PBEsol gives trigonal Te (P3$_{1}$21) (+2% (0001) biaxial strain) (remark: doubtful: the gap is so narrow that the bands may be crossed or inverted) a calculated VBM–CBM gap of 0.09 eV. Experimentally, unstrained Te (P3121) has a band gap of 0.33 eV (298 K). HSEsol gives CaTiO$_{3}$ (P4mm) a calculated VBM–CBM gap of 3.92 eV. In the lab, CaTiO3 (orthorhombic perovskite, Pnma) shows a band gap of 3.46 eV. GW (G₀W₀@PBE) gives ZrGeO$_{4}$ (Cmmm) a calculated VBM–CBM gap of 2.82 eV. GW (G₀W₀@PBE) gives 4H-SnS$_{2}$ (P6$_{3}$mc) a calculated VBM–CBM gap of 1.92 eV. Experimentally, it has a band gap of 2.22 eV (4-layer polytype, optical absorption).